Simulation summary

Ba3PbHf2O9 (P-3m1, trigonal) by r²SCANh => V/N 15 Å³ per atom
silver metavanadate (R32, rhombohedral) by PBE => formation enthalpy -1.7 eV/atom
K3CoO3I (P6_3/m, hexagonal) by r²SCAN+U+rVV10 (remark: the magnetic order is undecided) => magnetization M 0.1 μB per atom
vanadium dioxide(M1) (P2_1/c, monoclinic) by r²SCAN+U => D_calc 4.64 g/cm3, signed distance to the hull of all other phases (positive above) -9 meV/atom [experiment: density 4.65 g/cm³ (monoclinic, X-ray density)]
RbU2O6 (Cmcm, orthorhombic) by r2SCAN => formation enthalpy -3.2 eV/atom
BaMg2F6 (P-31m, trigonal) by HSE06 => V/N 15 Å³ per atom
CaTiSiO5 (C2/c) by r²SCAN+U => D_calc 3.53 g/cm3, signed distance to the hull of all other phases (positive above) -29 meV/atom [experiment: density 3.53 g/cm³ (titanite, calculated from X-ray cell)]
Ta5Sb4 (I4/m) by r2SCAN => D_calc 12.19 g/cm3, signed distance to the hull of all other phases (positive above) -36 meV/atom, cohesion energy 5.76 eV/atom, electronic density of states at the Fermi level N(E_F) 0.39 per eV per atom
Al3RhO6 (R3, rhombohedral) by PBEsol, at 300 K with vibrations => mean atomic volume at T = 300 K from the PBEsol functional with lattice vibrations 9.15 Å³ per atom
Ca2ZrTiO6 (R3) by r²SCANh => calculated band-gap energy 5.3 eV
Li2S (P-62m) by HSE06 => formation enthalpy -1.4 eV/atom [experiment: Li2S (Fm-3m): formation enthalpy -441.4 kJ/mol (298.15 K)]
uranium(VI) oxide (Pnma, orthorhombic) by r2SCAN => magnetization M 0.0 μB per atom
Na2LiVO4 (Pc, monoclinic) by PBE => D_calc 2.56 g/cm3, signed distance to the hull of all other phases (positive above) 0 meV/atom, cohesion energy 4.95 eV/atom
CaBe(CO3)2 (C2, monoclinic) by HSE06 => calculated band-gap energy 7.2 eV
BiNpTe (I4/mmm, tetragonal) by r²SCAN+rVV10 => D_calc 10.33 g/cm3, cohesion energy 4.33 eV/atom, electronic density of states at the Fermi level N(E_F) 0.064 per eV per atom
Na2In2GeSe6 (Cc, monoclinic) by r²SCAN+rVV10 => V/N 28 Å³ per atom [experiment: volume 28.33 Å³/atom (293 K, diffraction)]
Sc2TcO5 (C2/m, monoclinic) by HSE06 => V/N 11 Å³ per atom
RhZnSi (Pnma), no spin by r2SCAN => formation enthalpy -0.5 eV/atom
CsTaO2Cl2 (P-62m) by r²SCAN+rVV10 => D_calc 5.17 g/cm3, signed distance to the hull of all other phases (positive above) -20 meV/atom, cohesion energy 5.53 eV/atom
SbO(AsO4) (C2/c) by r2SCAN => D_calc 4.89 g/cm3, signed distance to the hull of all other phases (positive above) 9 meV/atom, cohesion energy 4.18 eV/atom
NaLaRu2O6 (R32, rhombohedral) by r2SCAN => formation enthalpy -1.9 eV/atom
CaCuSb (P6_3/mmc, hexagonal) by r2SCAN => G-modulus 39 GPa, Young's modulus (Y) 96 GPa
CaAuZn (Pnma, orthorhombic) by r2SCAN => D_calc 7.94 g/cm3, signed distance to the hull of all other phases (positive above) -34 meV/atom, cohesion energy 2.99 eV/atom, electronic density of states at the Fermi level N(E_F) 0.53 per eV per atom
Mg2SnS4 (I-4, tetragonal) by HSE06 => calculated band-gap energy 3.2 eV [experiment: Mg2SnS4 (orthorhombic, Pnma): band gap 2.05 eV (approximate)]
LiAuGa (Fmmm, orthorhombic) by r2SCAN => magnetization M 0.0 μB per atom
Li5Ni2F12 (R3, rhombohedral) by r²SCAN+U => magnetization M 0.2 μB per atom
Ba3AsI3 (Pm-3m) by r²SCAN+rVV10 => magnetization M 0.0 μB per atom
CaPt6B3 (P3m1, trigonal) by r2SCAN => V/N 16 Å³ per atom
CrSbF8 (C222_1, orthorhombic) by r²SCAN+U => largest local moment 2.38 Bohr magnetons, magnetisation μ_0M 0.00 T, min(E_non-FM) − E_FM -22 meV per magnetic atom
ZrPdGe (P-62m, hexagonal) by r2SCAN => calculated band-gap energy 0.0 eV
manganese oxyhydroxide (P1, triclinic) by r²SCAN+U => magnetization M 0.0 μB per atom
CrFe (P4/mmm, tetragonal) by PBE => largest local moment 1.11 Bohr magnetons, magnetisation μ_0M 0.37 T, modulus of the electron spin polarization P(E_F) 18 %, min(E_non-FM) − E_FM 28 meV per magnetic atom [experiment: Fe0.5Cr0.5 (alloy, Im-3m): saturation moment per atom 0.93 μB (saturation magnetisation at 0 K)]